At the DFT-PBEsol level, cubic RhIrCuSn [No. 216] shows a magnetic moment per atom of 0.00 Bohr magnetons per atom.
At the DFT-PBEsol level, tetragonal Lu₄Os [No. 139] shows an E_f of -0.10 eV/atom.
At the DFT-r2SCAN level, tetragonal Mg₂HfTl [No. 123] shows a crystallographic density Dx of 8.46 g cm⁻³, an energy relative to the most stable decomposition products of 28 meV per atom, a cohesive energy of 2.99 eV/atom and an electronic DOS g(EF) of 0.41 per eV per atom.
According to DFT-r2SCAN, monoclinic CaB₂O₄ [No. 5] has a V/N of 10.9 Å³/atom. Measurements on CaB2O4 (Pccn) find a volume of 10.35 Å³/atom (diffraction).
At the r2SCAN+rVV10 level, NbO2(ClO2) [Cm] shows a magnetic moment per atom of 0.00 Bohr magnetons per atom.
At the DFT-r2SCAN level, PbClF [P-62m] shows an electronic part of the relative permittivity (εel) of 4.61.
At the DFT-r2SCAN level, LaIrS6 [R-3] shows an ω_max(Γ) without LO-TO splitting of 481 1/cm, a frequency ω of the phonon with the highest Raman intensity of 365 1/cm, a Raman scattering efficiency of the strongest peak above 50 cm⁻¹ of 1193.7 10⁻⁹ per cm and steradian, a total Raman scattering efficiency above 50 cm⁻¹ (excluding LO modes) of 4750.3 10⁻⁹ per cm and steradian and a contribution of the strongest Raman mode to the total peak area above 50 cm⁻¹ (without longitudinal optical modes) of 25 %.
At the DFT-r2SCAN level, AgAuGa2Te4 [I-4] shows a crystallographic density Dx of 6.53 g cm⁻³, an energy relative to the most stable decomposition products of 18 meV per atom and a cohesive energy of 2.93 eV/atom.